When SnSi2Ge4C [No. 6] is calculated with GFN1-xTB (tight binding), the maximum zone-centre vibrational frequency of the computational cell is 506.0 1/cm and the ΔE_mix vs. Pm SnSi6C and Pm SnGe6C is 47.08 meV/atom.
We ran HSE06 hybrid DFT on LaRu2As2 [I4/mmm] and found that its volume per atom is 18.4 Å³/atom.
We ran WC on Rb4RuO4 [C2/m] (+3.38% shear strain between [100] and [010]) and found that its largest atomic spin magnetic moment is 1.253 Bohr magnetons.
We ran HSE06 hybrid DFT on Zn2Sc2Zr [I4/mmm] and found that its calculated energy band gap is 0.00 eV.
We ran DFT-LDA on alpha-cristobalite GeO2 and found that its volume per atom is 13.7 Å³/atom. When GeO2 (P42/mnm) is measured, the volume is 9.26 Å³/atom (diffraction).
When Ba2SrCaAu [No. 123] is calculated with HSE06 hybrid DFT, the density of electronic states g(E) within roughly 0.2 eV on either side of the Fermi level is 0.828 states/eV per atom.
We ran BLYP on Li2MgZnAs2 [P-4m2] (remark: without LO-TO splitting) and found that its maximum zone-center phonon frequency (no LO-TO splitting) is 391 1/cm.
When RbNaZnSe2 [No. 119] is calculated with PET-OMat-S (machine-learned potential), the stiffness matrix element C44 is 4.84 GPa, the ν (Hill average) is 0.304, the polycrystalline longitudinal elastic wave velocity v_l is 2.909 km/s, the S-wave velocity of the polycrystalline material is 1.543 km/s and the Debye temperature from elastic wave velocities is 168.7 K.
When CaCu3B [No. 187] is calculated with HSE06 hybrid DFT, the density of electronic states g(E) within roughly 0.2 eV on either side of the Fermi level is 0.253 states/eV per atom.
When K2SnNbO6 [No. 225] is calculated with DFT (PBEsol), the volume per atom is 13.2 Å³/atom.
When LaEuPo2 [P4/mmm] is calculated with HSEsol, the volume per atom is 35.7 Å³/atom.
When K3SbSe3 [No. 160] is calculated with DFT (PBEsol), the stiffness matrix element C13 is 13.33 GPa, the stiffness matrix element C33 is 37.23 GPa, the stiffness matrix element C44 is 8.21 GPa, the ν (Hill average) is 0.300, the polycrystalline longitudinal elastic wave velocity v_l is 2.613 km/s and the S-wave velocity of the polycrystalline material is 1.397 km/s.
When HgZnSe2 [No. 122] is calculated with PET-OMAD-S (machine-learned potential), the Voigt–Reuss–Hill shear modulus is 20.63 GPa, the polycrystalline Young's modulus (Hill) is 55.14 GPa, the stiffness matrix element C11 is 72.58 GPa, the stiffness matrix element C12 is 48.50 GPa, the stiffness matrix element C13 is 48.15 GPa and the stiffness matrix element C33 is 71.71 GPa.
We ran r2SCAN meta-GGA on chalcopyrite AgGaTe2 and found that its volume per atom is 30.7 Å³/atom. In the lab, it shows a volume of 29.51 Å³/atom (diffraction).
We ran OFR2 on Hf2InN [No. 194] and found that its volume per atom is 16.4 Å³/atom.
When Sr2Hf3S8 [No. 12] is calculated with PET-MAD-S 1.6 (machine-learned potential), the incompressibility is 56 GPa.